Calculated properties

Calculations on C1 W3 in Pnma, no. 62 (-2.4% (010) biaxial strain) with DFT-LDA yield a near-Fermi-level density of states (DOS, window half-width ≈ 0.4 eV) of 0.463 states/eV per atom, a strain energy of 28.93 meV atom⁻¹ and a ⟨σ_∥⟩ (tension positive) of -14.60 GPa.
With DFT-LDA, we obtain for ilmenite-type MnSnO3 (uniaxial strain ∥ [1-100]: +0.75%) a highest spin moment of any atom of 4.723 Bohr magnetons.
Calculations on Cs2 I6 In1 K1 in Fm-3m, no. 225 (+2.4% (001) biaxial strain) with GGA-PBEsol yield a CBM effective mass of 0.33 m0.
Calculations on Al4PAs3 in Amm2 with GGA-PBE yield an atomic volume of 22.9 Å³ per atom.
Experimentally, Cr1 La1 O3 (Pnma) has a volume of 11.77 Å³/atom (diffraction). With GGA-PBE, we obtain for Cr1 La1 O3 in Pnma, no. 62 (ferromagnetic order) an atomic volume of 12.0 Å³ per atom.
With GGA-PBEsol, we obtain for NaTl-type LiGa a lowest zone-centre optic mode frequency (negative when imaginary) of 173.5 cm^-1.
In the lab, TlPbI3 (Cmcm) shows a band gap of 2.3 eV. Calculations on TlPbI3 in Cmcm with DFT-LDA yield a calculated lowest direct bandgap of 1.973 eV.
Calculations on Hf1 Se4 Zr1 in R-3m, no. 166 with optB88-vdW yield a near-Fermi-level density of states (DOS, window half-width ≈ 0.2 eV) of 0.339 states/eV per atom.